First-principles data

Formula & Space group & Theory & Bulk modulus [GPa] & experimental value \\
\hline
In12Mg17 & I-43m & DFT-r2SCAN & 45 & - \\
In4HfMg3 & I4/mmm & DFT-r2SCAN & 61 & - \\
FeCs4SbCl12 & P4/mmm & r²SCAN+U+rVV10 & 15 & - \\
La12Si5Bi & Immm & DFT-r2SCAN & 46 & - \\
Zr3CaN4 & P63/mmc & DFT-r2SCAN & 211 & - \\
IrRuBaSi2 & I-4m2 & DFT-r2SCAN & 78 & - \\
monoclinic lanthanum tantalate & - & DFT-r2SCAN & 140 & - \\
ScY3 & Imm2 & DFT-r2SCAN & 43 & - \\
GaScNiO4 & Imma & r²SCAN+U & 194 & - \\
NaClO3 & P213 & DFT-r2SCAN & 31 & bulk modulus 25.6 GPa (single crystal, 298 K, from single-crystal elastic constants) \\
CaNiGeSi & Cmcm & DFT-r2SCAN & 94 & - \\
Au2Er & I4/mmm & DFT-r2SCAN & 116 & - \\
MoNb2Ta & F-43m & DFT-r2SCAN & 206 & - \\
Mg3HgS4 & P-43m & DFT-r2SCAN & 59 & - \\
InY2Si2 & P4/mbm & DFT-r2SCAN & 78 & - \\
InCaSb & Cmcm & r²SCAN+rVV10 & 44 & - \\
InPtNb6 & Pm-3 & DFT-r2SCAN & 187 & - \\
In8RhY2 & P4/mmm & DFT-r2SCAN & 71 & - \\
GaAu5Cu6 & Cmmm & DFT-r2SCAN & 153 & - \\
RbInF4·2H2O & C2/c & DFT-r2SCAN & 24 & - \\
C13H21NO3 & P21 & r²SCAN+rVV10 & 11 & - \\
Al15Mg2La2 & R-3m & DFT-r2SCAN & 76 & - \\
Mn2ScB4 & Immm & DFT-r2SCAN & 200 & - \\
Pt2Nb3N & P4132 & DFT-r2SCAN & 269 & - \\
MoTaFeO6 & P42nm & r²SCAN+U & 203 & - \\
Mo3Ca2O8 & P-1 & r²SCAN+U & 124 & - \\
aragonite CaCO3 & Pnma & DFT-r2SCAN & 77 & bulk modulus 65.4 GPa (aragonite, powder, 298 K, high-pressure synchrotron X-ray diffraction) \\
PtPd2Mg3La3 & P-62m & DFT-r2SCAN & 66 & - \\
LaCoGe2 & Cmcm & DFT-r2SCAN & 94 & - \\
Sc3RhGa5 & P-62m & DFT-r2SCAN & 108 & - \\
SnCuTm & P63/mmc & DFT-r2SCAN & 85 & - \\
Pt3Si & Pnma & DFT-r2SCAN & 221 & - \\